BEEF-vdW, on RPBE's structures predicts that the (130) facet of GaV3O (Cmcm, No. 63) has an adsorption energy of H by BEEF-vdW of -0.65 eV. r2SCAN+rVV10 predicts that La4Se2Br3 (P-3m1, No. 164) has a work function of the lowest termination of the easiest face of 3.90 eV. HSE gives ZrGe7F32 (I-43m, No. 217) a computed band gap of 7.6 eV. the study of a defect (r2SCAN, against HSE06's band edges, with one trapped carrier's self-interaction removed) predicts that interstitial Cl in Ba5Sc6O14 (Cmc21) has a defect's formation energy in mid-gap, under the growth that favours it of 0.56 eV and an interstitial's formation energy in mid-gap, from its element of -2.08 eV. rev-vdW-DF2 predicts that Nb3Se2 (P-3m1, No. 164) has a density of 7.15 g/cm³, an energy above competing phases of 268 meV/atom and a states at Fermi level of 0.65 per eV per atom. RPBE predicts that Zr5ScN4 (C2/m, No. 12) has an adsorption energy of O by RPBE of -3.11 eV. r²SCAN predicts that V15PaSr24O64 (R3m, No. 160) has an energy of formation of -3.1 eV/atom. r2SCAN+rVV10 predicts that Mo6BaTe3S3 (P-6, No. 174) has a density of 6.41 g/cm³, an energy above competing phases of 15 meV/atom, a cohesive energy of 4.99 eV/atom and a states at Fermi level of 0.10 per eV per atom. r2SCAN+rVV10 gives the (20-21) facet of LiN2 (P6_3/mmc, No. 194) a surface energy of 0.6 J/m2. r2SCAN+rVV10 predicts that the (10-11) facet of TaScN2 (P6_3/mmc, No. 194) has a surface energy of 3.0 J/m2. r2SCAN+rVV10 gives ordered Mg0.25Hg0.5Zn0.25Te (I-4, No. 82) an elongation of the equilibrium shape of 1, a flatness of the equilibrium shape of 1.02, a share of the equilibrium shape on its main form of face of 63 %, a mean surface energy of the equilibrium shape of 0.35 J/m², a formation energy of a 5 nm particle of -0.364 eV per atom and a sphericity of the equilibrium shape of 0.91. Experimentally, NbBiO4 (P-1) has a band gap of 3.36 eV (powder, diffuse reflectance). HSE predicts that orthorhombic NbBiO4 has a computed least direct gap of 4.47 eV.